* rutile F2Ni: WC max. atomic spin moment ms 1.587 μB; vs expt.: ordered moment = 2 μB (tetragonal, for Ni, 23 K)
* CdO10V4 [No. 12]: PBE+U max. atomic spin moment ms 1.020 μB
* NiTiO3 [Pnma]: AK13 max. atomic spin moment ms 1.656 μB; vs expt.: NiTiO3 (R-3): ordered moment = 2.25 μB (for Ni)
* Cl2CrFIn [No. 123], ↑↑↓: HSE06 max. atomic spin moment ms 3.097 μB, total energy with respect to the solution started from parallel spins -10.12 meV per Cr atom
* gamma-MnS, at 4.5 gigapascals: WC (remark: not the ground state; doubtful: differences from other cells or methods may come from unequal k-meshes, smearings or other settings) max. atomic spin moment ms 3.855 μB, MAE (positive for easy axis) 0.015 meV atom⁻¹, MCA energy density (+ easy axis, − easy plane) 0.125 MJ/m³, local orbital moment on the most magnetic species 0.022 μB; vs expt.: MnS (wurtzite, P63mc) at ambient pressure: ordered moment = 5 μB (for Mn)
* CrGa [No. 221]: HSEsol max. atomic spin moment ms 3.651 μB
* TmAgTe2 [P-421m]: PBEsol max. atomic spin moment ms 1.455 μB
* CrF6Ni [No. 148], (0001)-plane biaxial strain: -3%: PBEsol max. atomic spin moment ms 1.774 μB, strain energy per atom 3.813 meV atom⁻¹, mean in-plane stress (negative in compression) -1.938 GPa
* Cs3F9Fe2Ni [No. 5]: r2SCAN max. atomic spin moment ms 3.680 μB
* Au2InTi3 [No. 123], at 4 gigapascals: r2SCAN (remark: doubtful) max. atomic spin moment ms 0.738 μB
* GaU [No. 187]: LDA (VWN) (remark: doubtful) max. atomic spin moment ms 0.000 μB
* Co2Pt [No. 12], moments aligned ↑↑↓↓: LDA max. atomic spin moment ms 1.428 μB, total energy relative to the calculation initialised with parallel magnetic moments 202.9 meV per Co atom
* CoI3In [No. 12]: HSE06 max. atomic spin moment ms 2.564 μB
* Mn2Ti [No. 227], spin arrangement: tetrahedral: PBEsol max. atomic spin moment ms 0.016 μB, relative total energy (ferromagnetic start = 0) 5.664 meV per Mn atom
* CaMnSb2 [No. 129]: WC max. atomic spin moment ms 3.591 μB
* Ca3CoO [No. 221], ↑↑↓: HISS max. atomic spin moment ms 2.152 μB
* Ni2GeO4 [Fd-3m], at 5 GPa: WC max. atomic spin moment ms 1.572 μB; vs expt.: Ni2GeO4 (cubic, Fd-3m) at ambient pressure: ordered moment = 2.2 μB (for Ni, 4.2 K)
* diaboleite (Cl2CuH4O4Pb2): HSE06 max. atomic spin moment ms 0.743 μB, median of the optical transition energies 10.39 eV
* O2Pu2S [No. 164], uniaxially strained by +0.8% along [0001]: optPBE-vdW max. atomic spin moment ms 4.968 μB, strain energy per atom 0.408 meV atom⁻¹, uniaxial stress σ (positive in tension) 1.014 GPa
* NiO4V [No. 12]: HSE06 max. atomic spin moment ms 0.925 μB
* La2NiZrO6 [R-3], on the lattice of La2NiTiO6: HSE06 max. atomic spin moment ms 1.718 μB
* Ni7Ta [No. 12], moments aligned ferromagnetically: vdW-DF2 (remark: doubtful: the result may owe much to the strain of another method's geometry) max. atomic spin moment ms 0.220 μB
* BaTaCoO6 [P312]: PBEsol+SOC max. atomic spin moment ms 1.229 μB, highest atom-resolved orbital moment mL in absolute value 0.034 μB
* F6GeK2Mn [No. 148], (0001)-plane biaxial strain: +2%, cell clamped out of plane: HSE06 max. atomic spin moment ms 4.641 μB, strain energy per atom 4.566 meV atom⁻¹, mean in-plane stress (negative in compression) 2.588 GPa